Calculated properties

W in Pm-3n / EAM (force field) / volume 15 Å³ per atom; vs expt.: volume = 16.42 Å³/atom (diffraction)
Ru2Co3Si10 in R-3m, pressure: 2.5 GPa / AM05 / volume 13 Å³ per atom
Au7Ni2In2 in C2/m / PBEsol / volume 18 Å³ per atom
WMo2Se4Te2 in P-6m2 / LDA / volume 22 Å³ per atom
Zn8AlGa in C2/m, -1.5% biaxial strain parallel to (001) / r2SCAN / volume 15 Å³ per atom
Ga4SiC4 in P63mc, +1.5% biaxial strain in the (0001) plane / HSE06 / volume 12 Å³ per atom
BaSrAgBi in F-43m / PBEsol / volume 33 Å³ per atom
orthorhombic AgCNS, +3% biaxial strain parallel to (001) / PET-OMat-S (machine-learned potential) / volume 23 Å³ per atom; vs expt.: unstrained AgCNS (Pnnm): volume = 20.16 Å³/atom (diffraction)
C3H5NS2 in P-1, pressure: 1.5 GPa / HSE06+D3 / volume 10 Å³ per atom; vs expt.: C3H5NS2 (P-1) at ambient pressure: volume = 11.34 Å³/atom (120 K, diffraction)
U2Pd2Sn in P4/mbm / PBEsol / volume 21 Å³ per atom
LaY4 in I4/m / PET-OMat-S (machine-learned potential) / volume 33 Å³ per atom
C2Cl16Si6 in P-1 / r2SCAN+D3(BJ) / volume 24 Å³ per atom
Zn4Se2STe in I-42m / PET-OMat-S (machine-learned potential) / volume 24 Å³ per atom
NaCa3Ta2O9 in P-3m1 / r2SCAN / volume 13 Å³ per atom
Fe3Ni in P4/mmm / MS0 / volume 11 Å³ per atom
21H-silicon carbide, +3% biaxial strain parallel to (0001) / r2SCAN / volume 11 Å³ per atom; vs expt.: unstrained SiC (R3m): volume = 10.34 Å³/atom (diffraction)